Calculated properties

Crystal	Symmetry	Case	Method	Atomic volume [Å^3/atom]	experiment
Lu4O5S	P2/m, No. 10	-	r2SCAN meta-GGA	15	-
RhO2H	P212121, No. 19	NM calculation	r2SCAN+rVV10	8	-
Co4OCl6	F-43m	-	r2SCAN+U	23	-
Sc2LiNaO4	Imma, No. 74	-	r2SCAN meta-GGA	11	-
NbLaO4	I41/a, No. 88	-	DFT (PBEsol)	14	NbLaO4 (C2/c): volume = 13.95 Å³/atom (diffraction)
Nb2CuNaS4	P2/m, No. 10	-	r2SCAN meta-GGA	17	-
SnMgF4	C2, No. 5	-	r2SCAN+rVV10	14	-
Ru2SrO6	P-31m, No. 162	-	HSE06 hybrid DFT	14	-
Ti3Al3Na4O12Cl	P-43n, No. 218	-	r2SCAN meta-GGA	17	-
LuSCl	P21/c	-	r2SCAN+rVV10	23	-
GaY2Ge2	Immm, No. 71	-	r2SCAN meta-GGA	21	-
RbBe2F5	C2	-	r2SCAN meta-GGA	14	RbBe2F5 (P1): volume = 14.31 Å³/atom (diffraction)
MnAg2O3	R-3m, No. 166	-	r2SCAN+U	14	-
KCuCO3F	Pmc21, No. 26	-	r2SCAN meta-GGA	13	volume = 12.87 Å³/atom (diffraction)
Pt5S2Br6	Immm	-	r2SCAN+rVV10	24	-
bilayer nickelate Ni2La3O6	-	-	r2SCAN+U	14	volume = 13.83 Å³/atom (298 K, diffraction)